Computed values

| crystal | space group | case | theory | remark | computed widest gap near the Fermi level [eV] | computed gap between filled and empty levels [eV] | measured |
|---|---|---|---|---|---|---|---|
| SiO2 | P6_322 | - | HSE03 | - | 6.932 | 6.932 | SiO2 (phase not stated): band gap = 9.0 eV (300 K) |
| LaYAl2O6 | Imm2 | neutral yttrium vacancy defect, 40-atom cell | PBEsol | - | 4.248 | 0.000 | - |
| Sc2Ge2S5 | - | N substituting for S (next to 6 Ge) in a sheet, 20% N | HSE06 | - | 0.766 | 0.000 | - |
| TaNbO5 | Immm | - | PBE+rVV10L | - | 1.804 | 1.804 | - |
| Al3GaP4 | P-43m | neutral aluminum on the phosphorus site, 32-atom cell | WC | - | 0.296 | 0.000 | - |
| WSBr | F-43m | - | BLYP | - | 0.954 | 0.954 | - |
| Sc4InN5 | I4/m | Al substituting for In, 1 in 4 | r2SCAN | - | 1.188 | 1.188 | - |
| β-GaS | - | - | optB88-vdW | - | 1.645 | 1.645 | band gap = 2.5 eV |
| SnGeSTe | R3m | selenium substituting for tellurium, 1 in 7 | r2SCAN | - | 0.578 | 0.578 | - |
| Mo2S3Se | Imm2 | tungsten substituting for molybdenum (next to 2 S and 4 Se), 1 in 8 | LDA | - | 0.716 | 0.716 | Mo2S3Se (alloy, P63/mmc): optical gap = 1.79 eV (1 layer, photoluminescence) |
| Cu3AsS4 | Pmn21 | - | PBE | - | 1.072 | 0.033 | band gap = 1.36 eV |
| SiGe | P1 | neutral silicon on the germanium site (site 1 of 5), 30-atom cell | B3LYP | doubtful: the step to a band edge, which was taken from another method's bands, may not hold here | 1.606 | 1.606 | Si0.5Ge0.5 (alloy, amorphous): optical gap = 1.45 eV (film, hydrogenated a-Si,Ge:H, about 50 at.% Ge, glow discharge, Tauc plot) |